Task: estimate the DFT-r2SCAN result for titanium iron germanide (TiFe<sub>6</sub>Ge<sub>6</sub>) in P6/mmm.
Answer: volume 13.6 Å³/atom
Experiment gives TiFe6Ge6 (P6/mmm) a volume of 13.37 Å³/atom (diffraction).

Task: estimate the r2SCAN+U result for V2F7 in C2/c.
Answer: density 3.03 g/cm³ and energy above competing phases 7 meV/atom

Q: What does DFT-r2SCAN give for a (013)-oriented surface of cobalt nickel silicide (CoNiSi) in Pnma?
A: The surface energy is 1.98 J/m2.

Q: What does DFT-r2SCAN give for Sm3Lu in P63/mmc (remark: 4f moments left out)?
A: The net moment is 0.00 μB/atom.

Task: estimate the DFT-r2SCAN result for FeRh6B3 in Cmc21.
Answer: net moment 0.49 μB/atom
Experiment gives FeRh6B3 (alloy, P63mc) a saturation moment per atom of 0.36 μB (magnetisation measurement).

Q: What does DFT-r2SCAN give for FePd4Pt5 in Cmmm?
A: The net moment is 0.60 μB/atom.

Task: estimate the HSE06, with r2SCAN's spin-orbit correction result for Sb2TeSe2 in C2/m.
Answer: calculated band gap in the cell 0.57 eV

Q: What does DFT-r2SCAN give for Ti2PdCu2 in Immm?
A: The net moment is 0.00 μB/atom.